wurtzite GaP in P63mc, -1.2% uniaxial strain along [11-20] | PBE0@PBE | calculated E_gap: 2.7 eV; vs measured: GaP (P63mc): band gap 2.19 eV (nanostructure, film, 10 K, photoluminescence excitation)
K2AgSbBr6 in Fm-3m, at 1 GPa | HSE06@PBE | calculated E_gap: 1.5 eV
orthorhombic W4Ag in Fmmm, orthorhombic, +2.4% isotropic strain within the (001) plane | DFT-PBE | calculated E_gap: 0.0 eV
Sc2O3 in P-3m1 | hybrid DFT (HSE06) | calculated E_gap: 5.2 eV; vs measured: Sc2O3 (Ia-3): optical gap 5.65 eV (polycrystal, Tauc analysis of the UV absorption edge)
NaCl-type scandium monosulfide, (110)-plane biaxial strain: +1.5%, cell clamped out of plane | DFT-PBEsol | calculated E_gap: 0.0 eV; vs measured: unstrained ScS (Fm-3m): band gap 0 eV (a metal, no gap)
cubic hafnia, at 12 GPa | GW (G0W0 from LDA) | calculated E_gap: 5.7 eV; vs measured: HfO2 (amorphous) at ambient pressure: band gap 5.7 eV (electron energy loss spectroscopy)
rhombohedral ordered Hf0.4Ti0.6N in R-3m, rhombohedral, -1% isotropic strain within the (0001) plane | RPBE | calculated E_gap: 0.0 eV
tetragonal LiLaAg2 in P4/mmm, tetragonal, under uniaxial strain of +0.8% in the [110] direction | DFT-PBE | calculated E_gap: 0.0 eV
LuLiH2F2 in R3m | HSE06@PBE | calculated E_gap: 5.4 eV
tetragonal ZrSn2HfO8 in I-4, tetragonal | HSE06@PBE | calculated E_gap: 4.6 eV
orthorhombic CaZn3O4 in Amm2, orthorhombic | PBEsol+D3 | calculated E_gap: 1.1 eV
orthorhombic ordered Mg0.75Zn0.25O in Cmmm, orthorhombic, +1.2% isotropic strain within the (001) plane | AM05 | calculated E_gap: 3.1 eV
SbB2N3 in Cm, on the lattice of AlB2N3 | DFT (LDA) | calculated E_gap: 0.0 eV
hexagonal ThRu3Si2 in P6/mmm, hexagonal, +2% isotropic strain within the (11-20) plane | AM05 | calculated E_gap: 0.0 eV
trigonal MgSnN2 (magnesium tin nitride) in P3m1, trigonal, (0001)-plane biaxial strain: -3%, cell clamped out of plane | DFT-PBE | calculated E_gap: 0.0 eV; vs measured: unstrained MgSnN2 (alloy, Fm-3m): band gap 2.3 eV
trigonal ordered CdS0.5Se0.5 in P3m1, trigonal | hybrid DFT (HSE06) | calculated E_gap: 1.7 eV
tetragonal GaSb (gallium antimonide) in I-4m2, tetragonal, under uniaxial strain of -2.25% in the [110] direction | DFT (LDA) | calculated E_gap: 0.0 eV; vs measured: unstrained GaSb (zincblende, F-43m): band gap 0.67 eV (300 K)
monoclinic Tl2SnTe3 in C2/m, monoclinic, -1.2% isotropic strain within the (001) plane | rev-vdW-DF2 | calculated E_gap: 0.0 eV
chalcopyrite CdSiAs2 in I-42d, +4.5% biaxial strain in the (001) plane | DFT-PBEsol | calculated E_gap: 0.0 eV; vs measured: unstrained CdSiAs2 (chalcopyrite, I-42d): band gap 1.6 eV (298 K)
B11 ZrAg in P4/nmm, -1.5% biaxial strain in the (100) plane | DFT (r2SCAN) | calculated E_gap: 0.0 eV
tetragonal Sr2TiIrS6 in I4/m, tetragonal | PW91 | calculated E_gap: 0.0 eV
tetragonal MgLaYO4 in I4mm, tetragonal, at the lattice parameters of MgLaScO4 | hybrid DFT (HSE06) | calculated E_gap: 4.3 eV
tetragonal VAu4 in I4/m, tetragonal | DFT (r2SCAN) | calculated E_gap: 0.0 eV
cubic Mg2C (dimagnesium carbide) in Fm-3m, cubic | DFT-PBEsol | calculated E_gap: 0.7 eV